| Formula | Symmetry | System | Theory | Remark | Volume [Å³ per atom] | lab value |
|---|---|---|---|---|---|---|
| CsKLiInCl6 | P3m1 | - | PET-OMat-S (machine-learned potential) | - | 29.9 | - |
| Cu2InAlS3Se | P1, No. 1 | - | r2SCAN+D3(BJ)+SOC | - | 20.2 | - |
| Si5C | P3m1, No. 156 | at 2 GPa | MEAM (force field) | - | 16.6 | - |
| aluminum niobate (AlNbO4) | F-43m, No. 216 | - | r²SCAN | - | 23.6 | - |
| NiPdAg2O4 | P2/m | +2% biaxial strain in the (001) plane | BEEF-vdW | - | 13.6 | - |
| MoNiAl2 | Fm-3m, No. 225 | +2% biaxial strain in the (001) plane | MACE-MPA-0 (machine-learned potential) | - | 13.5 | - |
| Pt3SSe2Te3 | P3m1, No. 156 | - | HSE06+D3(BJ) | - | 20.6 | - |
| KAcSn2Se4 | I4/mmm, No. 139 | - | r²SCAN | - | 30.3 | - |
| cadmium telluride (CdTe) | - | +1.5% uniaxial strain along [110] | LDA | - | 33.7 | unstrained CdTe (F-43m): volume 34.01 Å³/atom (diffraction) |
| Ge6SiC | R3m, No. 160 | - | r²SCAN | - | 19.7 | - |
| Au8Sn | I4/mmm, No. 139 | - | PET-OMat-S (machine-learned potential) | - | 18.6 | - |
| LiNaAl2S4 | I-4, No. 82 | - | vdW-DF-cx | doubtful: it relaxed to a cell whose proportions differ from the given one's by over 8% | 21.3 | - |